Calculated properties

With r2SCAN meta-GGA, we obtain for PbSiGe2 (Pm, monoclinic) (P1 order with 67% unlike pairs) a mass density of 6.074 g/cm^3, a mean NN distance of 2.514 Å, an a-axis length of 4.157 Å, a b lattice parameter of 4.155 Å, a c-axis lattice parameter of 6.023 Å and a lattice parameter β (conventional cell) of 90.03 °.
With PET-OMat-S+D3(BJ) (machine-learned potential), we obtain for In4GaAlSb6 (Cm, monoclinic) a ΔEf of -0.03 eV/atom.
Calculations on boron nitride (P-6m2, hexagonal) (+2% biaxial strain in the (0001) plane) with GW (G0W0@PBEsol) yield a computed VBM–CBM gap of 5.78 eV. In experiments on unstrained BN (P-6m2), the optical gap is 6.04 eV (deep-UV cryogenic micro-photoluminescence of the exciton).
With DFT (PBE), we obtain for cubic titanium(IV) carbide (+2% uniaxial strain along [001], other dimensions held) a computed VBM–CBM gap of 0.00 eV.
Calculations on Nb3W3Co6Ag (Cm) (+2.25% shear strain between [010] and [001]) with DFT (PBEsol) yield a computed VBM–CBM gap of 0.00 eV.
Calculations on C1b NiMnSb with DFT (PBE) yield a mean density of states in a window of roughly ±0.2 eV centred on EF of 0.236 states/eV per atom, an average electron speed at the Fermi level of 8.314 10⁵ m/s, a spin polarization P close to the Fermi level of 98.46 % and a highest spin magnetic moment among all atomic sites of 3.824 Bohr magnetons. In experiments on NiMnSb (F-43m), the ordered moment is 3.85 μB (for Mn, XMCD sum rules).
Calculations on Hf3WO8 (Amm2) with PET-OMat-S (machine-learned potential) yield a bulk modulus of 179 GPa.
Calculations on a two-dimensional (2D) nanosheet of boron monophosphide with r2SCAN meta-GGA (remark: without LO-TO splitting) yield a maximum zone-center phonon frequency (no LO-TO splitting) of 978 cm^-1.
With HSEsol, we obtain for GST-124 (R3m, rhombohedral) a computed lowest direct band-gap energy E_dir of 0.426 eV.
With DFT-LDA, we obtain for InGe2TaO6 (Fm-3m) a ΔEf of -1.75 eV/atom.
With DFT (PBEsol), we obtain for Mn2FeCo (P4/mmm, tetragonal) (-2% uniaxial strain along [001]) an average lateral strain of 0.750 %.
Calculations on K2TeBrF6 (Fm-3m, cubic) (at 1 GPa) with DFT (PBEsol) yield a computed VBM–CBM gap of 0.00 eV.
Calculations on CsMgBi (P4/nmm, tetragonal) with DFT (PBEsol) yield an elastic Debye temperature θD of 141.0 K.
Calculations on InN (F-43m) with r2SCAN+D4 yield an empirically predicted hardness HV of 8.321 GPa, an aggregate compressional wave velocity VP of 5.589 km/s, a polycrystalline transverse sound velocity of 2.830 km/s and an elastic Debye temperature θD of 378.4 K. As measured, InN (P63mc) has a Vickers hardness of 11.2 GPa. As measured, InN (wurtzite, P63mc) has a Debye temperature of 660 K (calorimetric, calorimetry).
With HSE06 hybrid DFT, we obtain for Ba2LaTaO6 (Pmm2, orthorhombic) a computed VBM–CBM gap of 4.42 eV.
With MACE-MPA-0 (machine-learned potential), we obtain for InCo3BiS2 (R-3m, rhombohedral) (+3% biaxial strain in the (0001) plane) a cell volume per atom of 17.3 Å^3/atom.
With PET-OMat-S (machine-learned potential), we obtain for HfVGe2 (R-3m, rhombohedral) a GH of 33.01 GPa, a VRH-averaged elastic modulus E of 91.35 GPa, an elastic stiffness coefficient c11 of 175.1 GPa, an elastic stiffness coefficient c12 of 87.85 GPa, an elastic stiffness coefficient c13 of 125.1 GPa and an elastic stiffness coefficient c33 of 152.9 GPa.
Calculations on Sr2IrCrO6 (P4/mmm, tetragonal) with PBE+U yield a ΔEf of -2.30 eV/atom.
With vdW-DF2, we obtain for Au5Sb (R32) a mean density of states in a window of roughly ±0.2 eV centred on EF of 0.365 states/eV per atom, a GH of 12.56 GPa, a VRH-averaged elastic modulus E of 35.99 GPa, an elastic stiffness coefficient c11 of 97.82 GPa, an elastic stiffness coefficient c12 of 81.17 GPa and an elastic stiffness coefficient c13 of 83.32 GPa.
With DFT (PBE), we obtain for Cs2LiVS4 (Fddd, orthorhombic) (remark: doubtful: it includes the strain energy of another functional's geometry) a ΔEf of -1.24 eV/atom.
With WC, we obtain for Y-123 (YBa2Cu3O7) (+2% uniaxial strain along [100]) (remark: doubtful) a mean density of states in a window of roughly ±0.4 eV centred on EF of 0.351 states/eV per atom.
Calculations on FeNbSe4 (P-6m2, hexagonal) with rev-vdW-DF2 yield a magnetization M of 0.24 μB/atom.
With DFT-LDA, we obtain for tetragonal tin(II) oxide (+1.5% biaxial strain in the (001) plane) a cell volume per atom of 17.0 Å^3/atom. Experimentally, unstrained SnO (P4/nmm) has a volume of 17.48 Å³/atom (diffraction).
Calculations on ThReB4 (Cmmm, orthorhombic) with r2SCAN meta-GGA yield a longest Re–neighbour distance in the first coordination sphere of 2.719 Å.
With DFT (PBEsol), we obtain for LiAgCl2 (R-3m, rhombohedral) (+0.8% uniaxial strain along [1-100]) an a-axis length of 3.740 Å, a c-axis lattice parameter of 18.41 Å, a mass density of 4.170 g/cm^3, a mean NN distance of 2.604 Å, a smallest first-neighbour distance of silver of 2.714 Å and a longest Ag–neighbour distance in the first coordination sphere of 2.720 Å.
Calculations on Ga2SiTe (P3m1, trigonal) with PET-OMat-S+D3(BJ) (machine-learned potential) yield a wavenumber of the lowest-lying optical phonon at the Brillouin zone centre (negative if imaginary) of 46.57 cm^-1.
With SevenNet-0 (machine-learned potential), we obtain for Pb8Cd2S5Te5 (Cm, monoclinic) (-2% uniaxial strain along [100]) a cell volume per atom of 30.3 Å^3/atom.
With DFT (PBE), we obtain for ScGaN2 (P4/mmm) (at 6 GPa) a relative volume variation of -2.944 %.
Calculations on ordered W0.5Mo0.5Se3 (P4/mmm, tetragonal) with PET-MAD-S 1.6 (machine-learned potential) (remark: without LO-TO splitting) yield a maximum zone-center phonon frequency (no LO-TO splitting) of 255 cm^-1.
Calculations on In2O3 (Pbcn) (+1.5% biaxial strain in the (001) plane) with r2SCAN meta-GGA yield a longest In–neighbour distance in the first coordination sphere of 2.335 Å and a relative change in the (001) interplanar spacing of -1.306 %.
Calculations on 4H-SiC (P63mc) (+0.8% biaxial strain in the (11-20) plane) with EDIP (force field) yield a cell volume per atom of 10.5 Å^3/atom. Experimentally, unstrained SiC (R3m) has a volume of 10.36 Å³/atom (diffraction).
With DFT-LDA, we obtain for Sc2GaN3 (P-3m1) a computed VBM–CBM gap of 0.67 eV.